Simulation summary

aluminium antimonate (Pnc2) | DFT (r2SCAN) | electron effective mass for density of states calculations: 0.33 m0 | effective density of states in the conduction band at 300 K: 4.9e+18 cm^-3 | energy of the next conduction band above the lowest one: 3.20 eV | m_h*: 2.7 m0 | m_dh*: 4.7 m0 | N_v at 300 K: 2.6e+20 cm^-3
C6H5O7PSSn2 (P-1) | r²SCAN+rVV10 | elastic modulus c44: 19.9 GPa | elastic modulus c55: 16.2 GPa | elastic modulus c66: 7.4 GPa | elastic modulus c14: -5.8 GPa | elastic modulus c15: -9.9 GPa | elastic modulus c16: -3.0 GPa
Rb4NpPu3Te8 (R-3m) | r²SCAN+rVV10 | m_h* (ab plane): 0.80 m0 | hole effective mass along the c axis: 17 m0
Sc6MnGa2 (P-62m) | DFT (r2SCAN) | bulk modulus B: 70 GPa
Ca3Co2O6 (C2/c) | r²SCAN+U | bulk modulus B: 124 GPa [expt.: Ca3Co2O6 (R-3c): bulk modulus 154 GPa (powder, 295 K, synchrotron XRD in a diamond anvil cell to 32 GPa)]
Cs2RbRhO2 (Pnnm) | r²SCAN+rVV10 | mean atomic volume: 26.9 Å³ per atom
Ni5Zn2AlB2 (P4/mbm) | DFT (r2SCAN) | reflectance (λ = 450 nm): 43 % | reflectance (λ = 550 nm): 54 % | reflectance (λ = 633 nm): 56 % | reflectance (λ = 650 nm): 57 %
V5Re4 (I4/mmm) | DFT (r2SCAN) | average volume of vanadium atoms by Bader partitioning: 10.4 Å^3 | average volume of rhenium atoms by Bader partitioning: 18.0 Å^3
Ir3Te4Se2 (C2/m) | DFT (r2SCAN) | ρ × λ (worst axis): 94.0 ×10⁻¹⁶ Ω m²
La4Ni3Ag (Pmm2) | DFT (r2SCAN) (remark: metallic, and in good metals electrons carry most of the heat) | bulk-to-shear modulus ratio: 3.99 | longitudinal sound velocity v_L: 3.17 km/s | shear-wave speed c_s: 1.38 km/s | v_m: 1.55 km/s | Debye temperature (Θ_D): 160 K | minimal lattice thermal conductivity (k_min): 0.39 W m⁻¹ K⁻¹
Y4RuIn2 (C2/m) | DFT (r2SCAN) | plasma frequency: 2.76 eV | RMS Fermi velocity: 3.17 ×10⁵ m/s | product of electrical resistivity ρ and carrier mean free path λ: 21.9 ×10⁻¹⁶ Ω m² | lowest free-carrier plasma energy: 2.52 eV | maximum plasma energy ħω_p: 3.04 eV | resistivity scaling figure of merit ρλ for the best axis: 18.9 ×10⁻¹⁶ Ω m²
Ti3NbMn (C2/m) | DFT (r2SCAN) | mean Bader charge on titanium atoms: 0.83 e | mean Bader charge on niobium atoms: -0.82 e | mean Bader charge on manganese atoms: -1.66 e
C14H10Cl2Cu2N4 (P21/c) | r²SCAN+rVV10 | electron effective mass parallel to the layers: 2.0 m0 | electron effective mass for density of states calculations: 3.4 m0 | effective density of states in the conduction band at 300 K: 1.6e+20 cm^-3 | energy of the next conduction band above the lowest one: 0.00 eV | m_h*: 38 m0 | hole eff. mass (in-plane): 29 m0
YCo4Ge (Cmmm) | DFT (r2SCAN) | Y 4d partial density of states at the Fermi level per eV per Y atom: 0.36 | Co 3d partial density of states at the Fermi level per eV per Co atom: 0.60 | Ge 4s partial density of states at the Fermi level per eV per Ge atom: 0.024 | Ge 4p partial density of states at the Fermi level per eV per Ge atom: 0.25
Ag4RhF7 (F-43m) | DFT (r2SCAN) | splitting of the top two valence bands: 0.00 eV
Ag5Bi2F12 (C2/m) | DFT (r2SCAN) | nearest-neighbour Ag–F distance: 2.15 angstrom | nearest-neighbour Bi–F distance: 2.27 angstrom
DyFe2Ge2 (I4/mmm) | DFT (r2SCAN) | average spin moment per Fe atom including induced moments: 2.63 μ_B
CaSnP4O12 (C2/c) | DFT (r2SCAN) | mean Bader charge on calcium atoms: 1.70 e | mean Bader charge on tin atoms: 1.61 e | mean Bader charge on phosphorus atoms: 3.88 e | mean Bader charge on oxygen atoms: -1.57 e
LiY4Ru3 (P4/mmm) | DFT (r2SCAN) | theoretical band gap: 0.00 eV
Y6IrSb2 (P-62m) | r²SCAN+rVV10 | bulk modulus B: 72 GPa
MgRhZn (Imma) | DFT (r2SCAN) | elastic modulus c11: 184 GPa | elastic modulus c12: 62.2 GPa | elastic modulus c13: 92.3 GPa | elastic modulus c22: 215 GPa | elastic modulus c23: 102 GPa | elastic modulus c33: 186 GPa
GdUIr2 (P21/m), 155Gd Mössbauer spectrum | DFT (r2SCAN) | Gd isomer shift relative to the SmPd3 source: 0.19 mm/s | Gd quadrupole coupling constant: -0.83 mm/s | main component V_zz of the EFG tensor at Gd: -1.89 ×10²¹ V/m² | EFG asymmetry parameter η at the Gd site: 0.28
C15H11Br2N3Zn (C2/c) | r²SCAN+rVV10 | Br NQCC (absolute value): 161 MHz | highest pure quadrupole resonance frequency of bromine: 80.9 MHz
In7Ga5 (Pmm2) | DFT (r2SCAN) | plasma frequency: 8.74 eV | RMS Fermi velocity: 12.7 ×10⁵ m/s | product of electrical resistivity ρ and carrier mean free path λ: 8.63 ×10⁻¹⁶ Ω m² | lowest free-carrier plasma energy: 7.93 eV | maximum plasma energy ħω_p: 9.19 eV | resistivity scaling figure of merit ρλ for the best axis: 7.89 ×10⁻¹⁶ Ω m²
RhTi3Se6 (R-3) | DFT (r2SCAN) | enthalpy of formation: -1.17 eV/atom
NaAgBiBr5 (C2/c) | r²SCAN+rVV10 | main component V_zz of the EFG tensor at Na: 0.95 ×10²¹ V/m² | EFG asymmetry parameter η at the Na site: 0.32 | Na NQCC (absolute value): 2.38 MHz | highest pure quadrupole resonance frequency of sodium: 1.21 MHz | main component V_zz of the EFG tensor at Ag: 3.31 ×10²¹ V/m² | EFG asymmetry parameter η at the Ag site: 0.85
Nb3Ru (Cmcm) | DFT (r2SCAN) | average volume of niobium atoms by Bader partitioning: 15.6 Å^3 | average volume of ruthenium atoms by Bader partitioning: 20.1 Å^3
Ca7Sn3O2 (Cmmm) | DFT (r2SCAN) | lightness (L*): 69 | a*: 1 | color parameter b*: 2 | CIELAB chroma C*: 2
Rb2KCrOF5 (Fmm2) | r²SCAN+U | nearest-neighbour Cr–O distance: 1.68 angstrom | nearest-neighbour Cr–F distance: 1.88 angstrom | nearest-neighbour K–F distance: 2.50 angstrom | nearest-neighbour Rb–F distance: 3.04 angstrom
Sr2PdSb2 (C2/m) | r²SCAN+rVV10 | unscreened Drude plasma energy: 1.89 eV | lowest bare plasma energy over all polarisations: 1.40 eV | lowest-energy plasmon: 12.24 eV | α_s (opaque sample): 61 % | visible light transmittance of a 10 nm film: 35 % | width of the energy range where the principal components of Re ε differ in sign: 0.11 eV
AgInZrBr6 (P-31c) | r²SCAN+rVV10 | main component V_zz of the EFG tensor at Zr: -0.39 ×10²¹ V/m² | EFG asymmetry parameter η at the Zr site: 0.00 | Zr NQCC (absolute value): 1.67 MHz | highest pure quadrupole resonance frequency of zirconium: 0.501 MHz | main component V_zz of the EFG tensor at Br: 12.2 ×10²¹ V/m² | EFG asymmetry parameter η at the Br site: 0.88
Mg2Ag3Zn4 (C2/m) | DFT (r2SCAN) | Ag 4d partial density of states at the Fermi level per eV per Ag atom: 0.037 | Zn 3d partial density of states at the Fermi level per eV per Zn atom: 0.004